* B2 AuY (space group Pm-3m): DFT (PBEsol) density 10.61 g/cm³, mean distance to the nearest neighbour 3.074 Å, lattice constant a 3.550 Å, mean distance from the Y site to its 8 nearest neighbours 3.074 Å [experiment: a = 3.559 Å (diffraction)]
* CaPd2Si2 (space group I4/mmm): DFT (PBEsol) density 6.014 g/cm³, mean distance to the nearest neighbour 2.563 Å, lattice constant a 4.163 Å, lattice constant c 9.846 Å, mean distance from the Ca site to its 16 nearest neighbours 3.200 Å [experiment: a = 4.22, c = 9.77 Å]
* PdNiSi4 (space group P4/mmm): DFT (PBEsol) density of states within about 0.2 eV of the Fermi level 0.326 states/eV per atom, Drude plasma energy (mean over directions) 5.511 eV, Drude plasma energy (in the basal plane) 5.341 eV, Drude plasma energy (along c) 5.835 eV, resistivity times mean free path, ρλ (mean over directions) 12.64 10⁻¹⁶ Ω m², resistivity times mean free path, ρλ (in the basal plane) 13.78 10⁻¹⁶ Ω m²
* AlYO3 (space group P3m1): LDA (VWN) hole mass (harmonic mean over directions) 1.301 m_e
* GaP (gallium phosphide), (001) in-plane biaxial strain of -0.8%: PET-OMAD-S (machine-learned potential) energy relative to the unstrained cell 1.039 meV/atom, mean in-plane stress, positive in tension -1.016 GPa
* YGaN2 (space group P3m1): MACE-MPA-0 (machine-learned potential) elastic constant C44 41.43 GPa, Poisson's ratio (Hill average) 0.337, longitudinal speed of sound in a polycrystal 5.324 km/s, transverse speed of sound in a polycrystal 2.643 km/s, elastic Debye temperature 355.4 K
* antifluorite lithium telluride (space group Fm-3m): DFT (PBE) hole mass (harmonic mean over directions) 0.472 m_e
* wurtzite beryllium oxide (space group P63mc): DFT (PBEsol) calculated smallest direct gap 7.514 eV [experiment: band gap 10.6 eV (wurtzite)]